Simulation summary

compound; space group; case; functional; remark; result; measured
Co2Ni2GeTi; P4mm; -; r2SCAN; doubtful: it relaxed to a cell whose proportions differ from the given one's by over 8%; "density of states within about 0.2 eV of the Fermi level 1.035 states/eV per atom; elastic constant C11 175.2 GPa; elastic constant C12 241.9 GPa; elastic constant C13 171.8 GPa; elastic constant C33 213.9 GPa; elastic constant C44 71.30 GPa"; -
NbAu2; P6/mmm; under 12 GPa pressure; WC; -; "density of states within about 0.2 eV of the Fermi level 0.302 states/eV per atom; mean Fermi velocity 6.429 10⁵ m/s"; -
La3CuGeSe7; P63; -; r2SCAN; -; volume 26.0 Å³ per atom; volume = 25.46 Å³/atom (diffraction)
GdIr2Ga2; I4/mmm; +1% [001] uniaxial strain; r2SCAN; -; lowest optical phonon at the zone centre (negative if imaginary) 75.65 cm⁻¹; -
stannite CCdTS; -; -; PET-OMAD-S (machine-learned potential); -; lowest optical phonon at the zone centre (negative if imaginary) 60.44 cm⁻¹; -
Al4Te3S; Cm; -; r²SCAN+D3(BJ); -; "mean distance from Te to its 3 nearest neighbours 2.654 Å; mean distance from S to its 3 nearest neighbours 2.386 Å"; -
Mg2CdSn2Te5; R3m; -; PET-MAD-S 1.6 (machine-learned potential); -; formation energy -0.55 eV per atom; -
Ta3Nb3Cd3Ag; Amm2; -; r2SCAN; -; "density 11.22 g/cm³; mean distance to the nearest neighbour 2.832 Å; lattice constant a 4.779 Å; lattice constant b 4.777 Å; lattice constant c 16.43 Å; mean distance from Ta to its 8 nearest neighbours 2.827 Å"; -